Formula & Space group & System & lab value & Method & Remark & Result \\
\hline
Ni2 Si2 Zr1 & I4/mmm, tetragonal & - & - & optPBE-vdW & - & electronic DOS in a window of about ±0.4 eV centered on the Fermi energy 0.614 states/eV per atom \\
CuInSeS & Pm & 2 + 2 superlattice & - & HSE & - & hole eff. mass (directional harmonic avg.) 0.310 mₑ \\
Hf2 N1 Zr1 & Cmmm, orthorhombic & - & - & r²SCAN & - & mean atomic volume 18 A^3/atom \\
Ag2 Al1 O4 Sc1 & P2/c, monoclinic & 2 + 2 superlattice & - & r²SCAN & - & formation energy -2.3 eV/atom \\
L12 CoPt3 & - & - & volume = 14.06 Å³/atom (diffraction) & EAM (force field) & - & mean atomic volume 14 A^3/atom \\
barium silicide & P6/mmm, hexagonal & - & BaSi2 (Pnma): longitudinal speed of sound = 4.1 km/s (measured sound velocity), Debye temperature = 260 K & r²SCAN & - & stiffness matrix element C33 108.5 GPa; stiffness matrix element C44 48.55 GPa; Poisson's ratio (Voigt–Reuss–Hill average) 0.283; polycrystalline longitudinal sound velocity 4.648 km s⁻¹; S-wave velocity of the polycrystalline material 2.558 km s⁻¹; Debye temperature (elastic) 290.3 K \\
SnHgSe2 & - & sheet, two layers, parallel, Se over Se & - & HSE06+D3(BJ) & doubtful & ionization potential 4.4 eV \\
AgGa3As2Se2 & P-4m2 & - & - & HSE & - & formation energy -0.5 eV/atom \\
zinc metasilicate & R3c, rhombohedral & - & ZnSiO3 (C2/c): volume = 11.05 Å³/atom (diffraction) & LAK & - & mean atomic volume 9 A^3/atom \\
Fe1 V2 & I4/mmm, tetragonal & - & - & r²SCAN & doubtful & formation energy -0.1 eV/atom \\
L12 ZrIr3 & - & - & - & revTPSS & doubtful: it includes the strain energy of another functional's geometry & formation energy -0.7 eV/atom \\
ZrTaSiGe3 & Pmm2 & 1 + 1 superlattice & - & r²SCAN & - & theoretical density 8.574 g/cm³; mean NN distance 2.757 Å; cell length a 4.759 Å; b-axis lattice constant 4.761 Å; c-axis length 8.858 Å; average distance between Ta and its 10 nearest neighbours 2.749 Å \\